LDA run on Ba₂Co₃Rh₃Pb₄ [#191], 1 + 1 superlattice (remark: doubtful) finished: net moment = 0.09 μB per atom
LDA run on NbFe₂Pt [#123] (remark: doubtful: it includes the strain energy of another functional's geometry) finished: energy of formation = -0.30 eV per atom
SevenNet-0 (machine-learned potential) run on Pd₅Pt₅Ru₂ [#47], 1 + 1 superlattice finished: energy of formation = 0.07 eV per atom
PBEsol run on Nb₆InSn [#115], 2 + 2 superlattice finished: energy of formation = -0.12 eV per atom
PBEsol run on Hf2TaWSi2 [P21/m], 4 + 4 superlattice finished: energy of formation = -0.72 eV per atom
HSE06 run on HfFeZn₄ [#216] finished: volume = 14.2 Å³ per atom
PBEsol run on Ti₆TlInN₂ [#123], 2 + 2 superlattice finished: energy of formation = -0.95 eV per atom
HSE06 run on fergusonite yttrium niobate [#15] finished: volume = 12.2 Å³ per atom [experiment: volume 12.22 Å³/atom (diffraction)]
PET-MAD-S 1.6 (machine-learned potential) run on NbAgIrCu [#47] finished: bulk modulus = 163 GPa
PBEsol run on ScCo2AlGa [Cmme], 2 + 2 superlattice finished: density of states within about 0.4 eV of the Fermi level = 0.781 states/eV per atom
vdW-DF-cx run on Ti3Ag3Pt2 [R-3m], 1 + 1 superlattice finished: density of states within about 0.4 eV of the Fermi level = 1.095 states/eV per atom
r²SCAN run on VIr₂Si₃ [#160] finished: density = 9.323 g/cm³, mean distance to the nearest neighbour = 2.454 Å, lattice constant a = 3.989 Å, lattice constant c = 20.15 Å, mean distance from Ir to its 8 nearest neighbours = 2.469 Å